{"formula": "CdHg2Se3", "sg": "Cc", "xc": "PET-OMAD-S (machine-learned potential)", "shear modulus (Hill average) [GPa]": 14.20, "Young's modulus (Hill average) [GPa]": 38.94, "Poisson's ratio (Hill average)": 0.371}
{"formula": "CsLaPbF6", "sg": "P3", "case": "neutral H interstitial, 27-atom cell", "xc": "DFT-HSE06", "remark": "doubtful: a hybrid seldom loses a moment, so this one has probably kept a false state from its start", "calculated widest gap near the Fermi level [eV]": 5.044, "calculated gap between filled and empty levels [eV]": 0.000, "net spin moment of the cell [μB]": 0.000, "largest spin moment on one atom [μB]": 0.000}
{"formula": "Ni", "xc": "DFT-r2SCAN", "bulk modulus [GPa]": 218, "experiment": "bulk modulus 188 GPa (fcc, 0 K)"}
{"formula": "MgZnO2", "sg": "Pmmn", "case": "(100) surface, 6.0 Å film", "xc": "DFT (LDA)", "calculated band gap [eV]": 1.04, "experiment": "MgZnO2 (alloy, P63mc): band gap 4.5 eV (film)"}
{"formula": "MgAc2O4", "sg": "I4/mmm", "xc": "DFT-PBEsol", "volume [Å³/atom]": 14.4}
{"formula": "BaCuAs (100) surface", "sg": "I4_1md", "case": "d_slab = 4.4 Å", "xc": "rev-vdW-DF2", "ionization energy [eV]": 2.05}
{"formula": "CaMgCu", "sg": "P31m", "case": "neutral vacant Mg site (Vac_Mg), vs. pure elements, 27 atoms/cell", "xc": "DFT-r2SCAN", "formation energy [eV]": 1.07}
{"formula": "CoPd3Ni3 (010) surface", "sg": "Imm2", "case": "d_slab = 8.9 Å", "xc": "EAM (force field)", "surface energy [J/m2]": 1.73}
{"formula": "NbRhAl2", "case": "(110) film, ~8 Å thick, indexed on the ordered crystal's axes", "xc": "vdW-DF3-opt1", "calculated band gap [eV]": 0.00}
{"formula": "LuF3", "sg": "Pm-3m", "case": "neutral Li interstitial, 32-atom cell", "xc": "r2SCAN+D3(BJ)", "net spin moment of the cell [μB]": 1, "largest spin moment on one atom [μB]": 0.021}
{"formula": "ordered Sn0.5Ge0.5Te", "sg": "Pmc2_1", "xc": "DFT-HSE06", "calculated band gap [eV]": 0.55}
{"formula": "Bi2Sb2S3Se3", "case": "neutral S-on-Bi antisite defect (S_Bi) (3-fold site) in a sheet, 30-atom supercell", "xc": "PBEsol+D3(BJ)", "net spin moment of the cell [μB]": 1, "largest spin moment on one atom [μB]": 0.216}
{"formula": "CaGeO3 perovskite (001) surface", "sg": "Pnma", "case": "d_slab = 10.5 Å", "xc": "DFT-r2SCAN", "electron affinity [eV]": 4.28}
{"formula": "CdZn7S5Se3", "sg": "P3m1", "xc": "DFT-r2SCAN", "lattice constant a [Å]": 3.920, "lattice constant c [Å]": 25.76}
{"formula": "Ta2WMn", "case": "(100) film, film thickness ~9 Å, {110}-oriented with respect to the parent cubic axes", "xc": "HSE12s+SOC", "calculated band gap [eV]": 0.00}
{"formula": "scheelite-type ScVO4", "xc": "GW (G0W0 from r2SCAN)", "calculated widest gap near the Fermi level [eV]": 4.266, "calculated gap between filled and empty levels [eV]": 4.266, "experiment": "ScVO4 (I41/amd): optical gap 3.49 eV (77 K, lowest band of the luminescence excitation spectrum)"}